DFT results

CsCuPTeSe2 (space group P21/c), temperature: 300 by HSE → lattice thermal conductivity along the c axis at room temperature (BTE, HSE06) 0.13 W/(m K)
NaLiYScSeS3 (space group R3m) by r²SCAN → shear elastic modulus 34 GPa, tensile modulus 83 GPa
AlBa$_{2}$BiO$_{6}$ (space group No. 225) by r²SCAN → bulk modulus 146 GPa
Se$_{10}$Sn$_{4}$Y$_{9}$ (space group No. 65) by r²SCAN → volume 26.0 Å³/atom
Cl$_{4}$MgNaRb (space group No. 14) by r²SCAN → shear elastic modulus 12 GPa, tensile modulus 32 GPa
CdSe$_{4}$Zn$_{3}$ (space group No. 186), (21$\bar{3}$0) facet by r2SCAN+rVV10 → specific surface energy 0.48 J/m²
GeIrSe (space group No. 14), (100) facet by r2SCAN+rVV10 → specific surface energy 1.08 J/m²
LiO$_{6}$SbW (space group No. 146) by r²SCAN → density ρ 6.73 g/cm³, decomposition energy ΔE$_{d}$ (compound minus competing phases) 53 meV/atom, E$_{coh}$ 5.25 eV/atom
HfN$_{4}$Sc$_{3}$ (space group No. 65), spin-orbit: if heavy by the bands' velocities (r2SCAN, with PBEsol's spin-orbit correction) → r²SCAN intraband plasma frequency with spin-orbit coupling correction, if any 5.16 eV
GeMo$_{2}$O$_{8}$W (space group No. 8), temperature: 300 by Boltzmann equation in PET-MAD, on a structure that the potential relaxed and DFT didn't → isotropic average of the lattice thermal conductivity κ$_{l}$ at room temperature from MLP-based BTE calculations 14.95 W/(m K), largest eigenvalue of the κ$_{l}$ tensor at room temperature (MLIP + BTE) 16.99 W/(m K), lattice thermal conductivity along the least conductive direction at room temperature (BTE, machine-learned potential) 11.42 W/(m K), max-to-min anisotropy ratio of the phonon thermal conductivity at room temperature from BTE calculations with a machine-learned force field 1.49, Tr(κ$_{L}$)/3 of the isotope-pure crystal at room temperature from the phonon Boltzmann equation with an ML interatomic potential 15.30 W/(m K), mean relative phonon linewidth at room temperature (BTE, machine-learning potential) 0.84 %
CaNbO$_{6}$Ta (space group No. 143) by r2SCANh → static k value 19.0
GaLiO$_{2}$ (space group No. 19), wavelength: 193, thickness: 1200, diameter: 40, bias: 3, gap: HSE06, bands: semilocal by a photodiode's simulation (drift-diffusion, with HSE06's gap and AMSET on r2SCAN's bands) → bandwidth (BW) as a photodiode 19.38 GHz, quantum efficiency at a wavelength of 193 nm 100 %, bandwidth-efficiency product (BEP) 19.38 GHz, saturation current density J$_{sat}$ 1651.8 A/cm²
WSi2 (space group Cccm) by Boltzmann transport at a constant relaxation time (r2SCAN's bands fitted to HSE06's, with spin-orbit coupling) → Seebeck coefficient α (no doping, 600 K) -36 μV K⁻¹, electron conductivity effective mass m*$_{c}$ (n = 10²⁰ cm⁻³, T = 600 K) 0.29 m₀, thermopower at 600 K for electron doping of 10²⁰ cm⁻³ within the constant scattering time approximation -50 μV K⁻¹, hole conductivity effective mass m*$_{c}$ (p = 10²⁰ cm⁻³, T = 600 K) 0.36 m₀, p-type Seebeck coefficient S (CRTA, p = 10²⁰ cm⁻³, T = 600 K) -1 μV K⁻¹, n-type N$_{v}$*K* at 600 K and a carrier density of 10²⁰ cm⁻³ 3.2
SnWO4 (space group P21/c) by r²SCAN → density ρ 8.72 g/cm³, decomposition energy ΔE$_{d}$ (compound minus competing phases) 51 meV/atom, E$_{coh}$ 5.74 eV/atom, N(E$_{F}$) 0.09 per eV per atom
Ru2TiSi (space group Fm-3m) by derived from AMSET without the carriers' screening of phonons (r2SCAN's bands fitted to HSE06's, with spin-orbit coupling), and from the phonons' Boltzmann equation (r2SCAN) → ZT_max (p-type, T = 900 K, κ$_{ph}$ scaled from 300 K) 0.33
Ag3Au2 (space group I4/mmm), (107) surface by r2SCAN+rVV10 → specific surface energy 1.29 J/m²
HfO$_{3}$Sn (space group No. 160) by r²SCAN → computed energy band gap 3.19 eV
CuP$_{2}$ScZn (space group No. 156), temperature: 300 by r²SCAN (remark: without scattering by electrons) → lattice contribution to the thermal conductivity at room temperature, maximized over direction (Boltzmann equation, r2SCAN functional) 5.35 W/(m K), isotropic average of the lattice thermal conductivity tensor at room temperature without isotopic disorder (phonon Boltzmann equation, r2SCAN meta-GGA) 4.65 W/(m K), aa component of the lattice thermal conductivity tensor at room temperature (BTE with r2SCAN force constants) 5.35 W/(m K), κ$_{L}$ along b at room temperature (r2SCAN, phonon BTE) 5.35 W/(m K), κ$_{ph}$ ∥ c (300 K, BTE, r2SCAN) 3.08 W/(m K)
Ge2SbAs3 (space group Pbam) by r2SCAN+rVV10 → formation energy -0.06 eV/atom
AlCo$_{3}$Na$_{2}$Ni$_{2}$O$_{12}$ (space group No. 157), double counting: following, bands: pbesol, kelvin: 600 by PBEsol+DMFT at 600 K, paramagnetic, with an assumed rate for phonons → paramagnetic ρ$_{DMFT}$(600 K) 962 μΩ-cm, S(600 K) from paramagnetic DMFT 53 μV K⁻¹
LiNiO$_{2}$ (space group No. 12) by r2SCAN+U → formation energy -1.50 eV/atom [measured: LiNiO2 (R-3m): formation enthalpy -593.2 kJ/mol, or -1.537 eV/atom (powder, 298 K, high-temperature oxide melt drop solution calorimetry)]
LiLuMg$_{18}$S$_{4}$Se$_{16}$ (space group No. 83) by HSE → computed energy band gap 2.72 eV
Nb2Mo2C3 (space group C2/m) by GGA-PBEsol → ω$_{log}$ 25.6 meV, London penetration depth λ$_{L}$ in the clean limit 60 nm, ξ$_{0}$ (clean limit) 63 nm, superconducting gap variation over the Fermi surface 61 %, product λ⟨ω²⟩ of EPC constant and mean square phonon frequency 957 meV²
C$_{4}$Sc$_{3}$ (space group No. 87), (110) facet by GGA-PBEsol → specific surface energy 1.61 J/m²